{"formula": "Tl2TiO5", "sg": "No. 62", "case": "gap: HSE06, wavelength: 589, thickness: 500", "xc": "r2SCAN with independent particles and HSE06's gap", "polarization anisotropy of the absorption onset [eV]": 0.52, "abs. coeff. (589 nm) [per μm]": 0.08, "maximum theoretical power conversion efficiency (PCE) of a solar absorber layer 500 nm thick [%]": 13.3, "high-frequency dielectric constant ε_∞ in the independent-particle approximation": 5.67}
{"formula": "Cd2Al2O5", "sg": "No. 9", "case": "gap: HSE06, wavelength: 589, thickness: 500", "xc": "r2SCAN with independent particles and HSE06's gap", "polarization anisotropy of the absorption onset [eV]": 0.87, "abs. coeff. (589 nm) [per μm]": 0.00, "maximum theoretical power conversion efficiency (PCE) of a solar absorber layer 500 nm thick [%]": 1.5, "high-frequency dielectric constant ε_∞ in the independent-particle approximation": 3.59, "Abbe coefficient": 30.3}
{"formula": "Tl3Y5O12", "sg": "No. 148", "case": "gap: HSE06, wavelength: 589, thickness: 500", "xc": "r2SCAN with independent particles and HSE06's gap", "polarization anisotropy of the absorption onset [eV]": 0.01, "abs. coeff. (589 nm) [per μm]": 0.00, "maximum theoretical power conversion efficiency (PCE) of a solar absorber layer 500 nm thick [%]": 3.2, "high-frequency dielectric constant ε_∞ in the independent-particle approximation": 4.24, "Abbe coefficient": 16.8}
{"formula": "Mg2SeS", "sg": "No. 62", "case": "gap: HSE06, wavelength: 589, thickness: 500", "xc": "r2SCAN with independent particles and HSE06's gap", "polarization anisotropy of the absorption onset [eV]": 0.60, "abs. coeff. (589 nm) [per μm]": 0.00, "maximum theoretical power conversion efficiency (PCE) of a solar absorber layer 500 nm thick [%]": 0.4, "high-frequency dielectric constant ε_∞ in the independent-particle approximation": 4.14, "Abbe coefficient": 20.5}
{"formula": "Zn2Pd2W3MoS16", "sg": "No. 35", "case": "gap: G0W0, wavelength: 589, thickness: 500", "xc": "r2SCAN+rVV10 with independent particles and G0W0's gap", "polarization anisotropy of the absorption onset [eV]": 0.29, "abs. coeff. (589 nm) [per μm]": 0.00, "maximum theoretical power conversion efficiency (PCE) of a solar absorber layer 500 nm thick [%]": 6.2, "high-frequency dielectric constant ε_∞ in the independent-particle approximation": 5.75}
{"formula": "NaLiCa2Mn2V4(PO4)6", "sg": "No. 1", "case": "gap: HSE06, wavelength: 589, thickness: 500", "xc": "r2SCAN+U with independent particles and HSE06's gap", "polarization anisotropy of the absorption onset [eV]": 0.38, "abs. coeff. (589 nm) [per μm]": 0.00, "maximum theoretical power conversion efficiency (PCE) of a solar absorber layer 500 nm thick [%]": 0.9, "high-frequency dielectric constant ε_∞ in the independent-particle approximation": 3.00, "Abbe coefficient": 42.8}
{"formula": "diopside (calcium magnesium disilicate)", "sg": "No. 15", "case": "gap: HSE06, wavelength: 589, thickness: 500", "xc": "r2SCAN+rVV10 with independent particles and HSE06's gap", "polarization anisotropy of the absorption onset [eV]": 0.66, "abs. coeff. (589 nm) [per μm]": 0.00, "maximum theoretical power conversion efficiency (PCE) of a solar absorber layer 500 nm thick [%]": 0.0, "high-frequency dielectric constant ε_∞ in the independent-particle approximation": 2.77, "Abbe coefficient": 76.4}
{"formula": "LiPa3O8", "sg": "No. 221", "case": "gap: HSE06, wavelength: 589, thickness: 500", "xc": "r2SCAN with independent particles and HSE06's gap", "polarization anisotropy of the absorption onset [eV]": 0.00, "abs. coeff. (589 nm) [per μm]": 0.00, "maximum theoretical power conversion efficiency (PCE) of a solar absorber layer 500 nm thick [%]": 0.0, "high-frequency dielectric constant ε_∞ in the independent-particle approximation": 4.91, "Abbe coefficient": 26.8}
{"formula": "Al5Si4C4N5", "sg": "No. 156", "case": "gap: HSE06, wavelength: 589, thickness: 500", "xc": "r2SCAN+rVV10 with independent particles and HSE06's gap", "polarization anisotropy of the absorption onset [eV]": 0.69, "abs. coeff. (589 nm) [per μm]": 0.00, "maximum theoretical power conversion efficiency (PCE) of a solar absorber layer 500 nm thick [%]": 0.9, "high-frequency dielectric constant ε_∞ in the independent-particle approximation": 5.10}
{"formula": "lithia (Li2O)", "sg": "No. 225", "case": "gap: HSE06, wavelength: 355, thickness: 500", "xc": "r2SCAN with independent particles and HSE06's gap", "polarization anisotropy of the absorption onset [eV]": 0.00, "abs. coeff. (355 nm) [per μm]": 0.00, "maximum theoretical power conversion efficiency (PCE) of a solar absorber layer 500 nm thick [%]": 0.0, "high-frequency dielectric constant ε_∞ in the independent-particle approximation": 2.60, "Abbe coefficient": 54.0, "measured": "electronic permittivity 2.68 (infrared reflectivity)"}
{"formula": "Sn3V4O16", "sg": "No. 12", "case": "gap: HSE06, wavelength: 589, thickness: 500", "xc": "r2SCAN with independent particles and HSE06's gap", "polarization anisotropy of the absorption onset [eV]": 0.36, "abs. coeff. (589 nm) [per μm]": 0.00, "maximum theoretical power conversion efficiency (PCE) of a solar absorber layer 500 nm thick [%]": 0.0, "high-frequency dielectric constant ε_∞ in the independent-particle approximation": 4.00, "Abbe coefficient": 25.9}
{"formula": "Be3ReO2(OH)N2", "sg": "No. 6", "case": "gap: HSE06, wavelength: 589, thickness: 500", "xc": "r2SCAN+rVV10 with independent particles and HSE06's gap", "polarization anisotropy of the absorption onset [eV]": 1.66, "abs. coeff. (589 nm) [per μm]": 0.00, "maximum theoretical power conversion efficiency (PCE) of a solar absorber layer 500 nm thick [%]": 2.1, "high-frequency dielectric constant ε_∞ in the independent-particle approximation": 5.85}
{"formula": "CsYS2", "sg": "No. 166", "case": "gap: HSE06, wavelength: 589, thickness: 500", "xc": "r2SCAN+rVV10 with independent particles and HSE06's gap", "polarization anisotropy of the absorption onset [eV]": 0.02, "abs. coeff. (589 nm) [per μm]": 0.00, "maximum theoretical power conversion efficiency (PCE) of a solar absorber layer 500 nm thick [%]": 0.5, "high-frequency dielectric constant ε_∞ in the independent-particle approximation": 4.66, "Abbe coefficient": 16.1}
{"formula": "PdGe11O24", "sg": "No. 5", "case": "gap: own, wavelength: 589, thickness: 500", "xc": "r2SCAN with independent particles and r2SCANh's gap", "polarization anisotropy of the absorption onset [eV]": 0.04, "abs. coeff. (589 nm) [per μm]": 0.00, "maximum theoretical power conversion efficiency (PCE) of a solar absorber layer 500 nm thick [%]": 1.8, "high-frequency dielectric constant ε_∞ in the independent-particle approximation": 4.28, "Abbe coefficient": 23.6}
{"formula": "Ca2BN2H", "sg": "No. 62", "case": "gap: HSE06, wavelength: 589, thickness: 500", "xc": "r2SCAN with independent particles and HSE06's gap", "polarization anisotropy of the absorption onset [eV]": 0.05, "abs. coeff. (589 nm) [per μm]": 0.00, "maximum theoretical power conversion efficiency (PCE) of a solar absorber layer 500 nm thick [%]": 0.0, "high-frequency dielectric constant ε_∞ in the independent-particle approximation": 3.75, "Abbe coefficient": 24.8}
{"formula": "CaMgBiI", "sg": "No. 164", "case": "gap: HSE06, wavelength: 589, thickness: 500", "xc": "r2SCAN+rVV10 with independent particles and HSE06's gap", "polarization anisotropy of the absorption onset [eV]": 0.48, "abs. coeff. (589 nm) [per μm]": 0.00, "maximum theoretical power conversion efficiency (PCE) of a solar absorber layer 500 nm thick [%]": 13.9, "high-frequency dielectric constant ε_∞ in the independent-particle approximation": 7.12}